Calculated properties

formula  space group  case  measured  method  remark  result
HfZr2S3Se3  R3, #146  isolated sheet, 3 monolayers  -  rev-vdW-DF2  doubtful  electron affinity (EA) 5.38 eV
Al6PAs5  C222, #21  neutral vacancy on the Al sublattice (next to 4 As), supercell size: 48 atoms  -  LDA  doubtful: the moment doesn't fit the electron count, so bands are partly filled on this k-mesh  M_tot per cell 0.750 Bohr magnetons; maximum site-projected spin moment 0.119 Bohr magnetons
Ga4NP2As  P3m1, #156  (11-20) slab, thickness t = 3.7 Å  -  r2SCAN  -  theoretical lowest direct band-gap energy E_dir 2.611 eV
CaYTeSe  R3m, #160  (11-20) slab, thickness t = 6.3 Å  -  MVS  -  WF 2.54 eV
Sr2MgIr4Ge3  P-4m2, #115  neutral interstitial He, supercell size: 30 atoms  -  PBEsol  -  density of states within about 0.4 eV of the Fermi energy 0.367 states/eV per atom
Y2ScAlN4  I-4, #82  neutral Sc on the Y site (site 1 of 2), 40-atom supercell, referenced to the pure elements  -  LDA  doubtful: it includes the strain energy of another functional's geometry  E_form -0.13 eV
Ba2CuNi3P8  P-4m2, #115  -  -  r2SCAN  -  enthalpy of formation -0.71 eV atom⁻¹
Ca5Se4Te  I4/m  (001) surface, 9.0 Å film  -  HSE06  -  theoretical lowest direct band-gap energy E_dir 3.056 eV
Sc4ZnN3  P63/mmc  -  -  PBEsol  -  density of states within about 0.4 eV of the Fermi energy 0.406 states/eV per atom
Cs2RuO2Cl4  I4/mmm  (101) surface, 11.6 Å film  -  r²SCAN+rVV10  -  electron affinity (EA) 4.70 eV
alpha-AgGaO2  R-3m, #166  substitutional Pb impurity at the Ag site, 1-in-7 replacement  -  mTASK  -  M_tot per cell 1 Bohr magnetons; maximum site-projected spin moment 0.217 Bohr magnetons
ThAsS  P4/nmm, #129  neutral interstitial C, 24-atom supercell, referenced to the pure elements  -  MS2  doubtful: it includes the strain energy of another functional's geometry  E_form 2.88 eV
LaFeAl4  Pmma  -  -  r2SCAN  -  average volume per atom 18.3 A^3/atom
Sc7NiI12  R-3, #148  neutral I self-interstitial, 40-atom supercell, referenced to the pure elements  -  r2SCAN  -  E_form 0.78 eV
Ir6CoGa5  Immm, #71  (001) slab, thickness t = 19.1 Å  -  PBEsol  -  density of states within about 0.2 eV of the Fermi energy 0.694 states/eV per atom; spin polarization near the Fermi level -35.13 %; maximum site-projected spin moment 1.711 Bohr magnetons
Ta4WSe10  -  substitutional Nb impurity at the Ta site (site 4 of 4) in a sheet, 1-in-8 replacement  -  r2SCAN  -  WF 5.45 eV
Zr4AuIn3  P4/mmm, #123  -  -  PBEsol  -  density of states within about 0.4 eV of the Fermi energy 0.670 states/eV per atom
Sr2PdIn2Sn4  I4/mmm, #139  -  -  vdW-DF-C09  -  theoretical band gap E_g 0.00 eV
Ti2Ag  I4/mmm, #139  substitutional Pt impurity at the Ti site, 1-in-18 replacement  -  r2SCAN  -  ΔE_sub -0.94 eV
Ti2GaSi3  Amm2, #38  -  -  PET-OMAD-S (machine-learned potential)  without LO-TO splitting  highest-frequency Γ mode without LO–TO splitting 436 cm^-1
L12 Fe3Ge  -  -  ordered moment = 2.2 μB (for Fe, magnetization and Mossbauer spectroscopy)  LDA  -  density of states within about 0.4 eV of the Fermi energy 1.133 states/eV per atom; spin polarization near the Fermi level -50.04 %; maximum site-projected spin moment 1.984 Bohr magnetons
CoAsS  Pca21  Si substituting for As, 1 in 8  undoped CoAsS (cobaltite, Pca21): band gap = 0.6 eV (298 K)  r2SCAN  -  theoretical largest eigenvalue gap in the neighborhood of the Fermi level 0.952 eV; theoretical E_LUMO − E_HOMO 0.000 eV
Al2B5N5As2  R3m, #160  substitutional P impurity at the N site (site 4 of 5), 20% P-doped  -  GFN1-xTB (tight binding)  -  density of states within about 0.4 eV of the Fermi energy 0.112 states/eV per atom
Sc2S3  Fddd, #70  (010) slab, thickness t = 10.3 Å  bulk Sc2S3 (Fddd): band gap = 2.8 eV  HISS  -  theoretical band gap E_g 2.65 eV
YNbIr2Sb2  Pmn21, #31  -  -  HSE06  -  conduction-band effective mass 0.70 m0
TiPtCu4  F-43m  Hf substituting for Ti, 1 in 4  -  rev-vdW-DF2  doubtful: it includes the strain energy of another functional's geometry  ΔE_sub -0.77 eV
YAgSSe  P21, #4  -  -  RS-DDH  -  theoretical band gap E_g 1.84 eV
NaCl-type InAs  -  neutral vacancy on the In sublattice, supercell size: 32 atoms, chemical potential limit: As-rich  -  r²SCAN+SOC  doubtful  E_form 1.35 eV
In3BiSe  P21/m, #11  (100) slab, thickness t = 6.5 Å  -  HSE06  -  theoretical band gap E_g 0.00 eV
Ti5Nb3C2N6  Pm, #6  substitutional Hf impurity at the Nb site (next to 1 C and 5 N), 1-in-6 replacement  -  BEEF-vdW  doubtful: it includes the strain energy of another functional's geometry  ΔE_sub -1.32 eV
Zr4AlGe7  C2, #5  neutral vacancy on the Ge sublattice (site 1 of 5), 48-atom supercell, referenced to the pure elements  -  r²SCAN+SOC  doubtful: it includes the strain energy of another functional's geometry  E_form 2.34 eV
HgTl  -  slab cut parallel to the (110) plane, thickness ≈ 11 Å, Zn substituted for the outermost Hg  -  PBEsol  -  density of states within about 0.2 eV of the Fermi energy 0.473 states/eV per atom